DFT results

crystal	space group	measured	method	V/N [A^3/atom]
monoclinic BiLa3O6	C2/m, no. 12	-	r2SCAN	16.4
A15 PtNb3	-	volume 17.16 Å³/atom (diffraction)	r2SCAN	17.3
orthorhombic Ni2Y6Li	Immm, no. 71	-	PBEsol	24.3
hexagonal Co6LaSi4	P-6m2, no. 187	-	r2SCAN	12.6
triclinic V15ScO24	P1, no. 1	-	r2SCAN+U	10.2
ScNiGa2	Cmcm	volume 15.59 Å³/atom (diffraction)	r2SCAN	15.3
orthorhombic MgTe2O5	Pbcn, no. 60	volume 14.44 Å³/atom (295 K, diffraction)	r2SCAN	14.6
cubic PaCaF6	Fm-3m, no. 225	-	r2SCAN	22.1
orthorhombic GaMnBiO5	Pbam, no. 55	-	r2SCAN+U	11.5
orthorhombic IrMnO4	Cmmm, no. 65	-	r2SCAN	10.1
rhombohedral Ag3Rb3P2	R-3m, no. 166	-	r2SCAN	28.8
tetragonal In8Mg	I4/mmm, no. 139	-	rev-vdW-DF2	26.0